Computed values

| Compound | Space group | System | Method | Volume [Å³/atom] | measured |
|---|---|---|---|---|---|
| KNi2Se2 | I4/mmm | -1% biaxial strain in the (001) plane | DFT-PBEsol | 19 | unstrained KNi2Se2 (I4/mmm): volume 20.49 Å³/atom (300 K, diffraction) |
| La2AgZnSb4 | P-4m2, tetragonal | - | RPBE | 28 | - |
| MoReS4 | P-3m1, trigonal | - | PBE+D3(BJ) | 17 | - |
| CdZn3Te4 | P3m1, trigonal | +1.2% biaxial strain parallel to (0001) | DFT-PBEsol | 30 | - |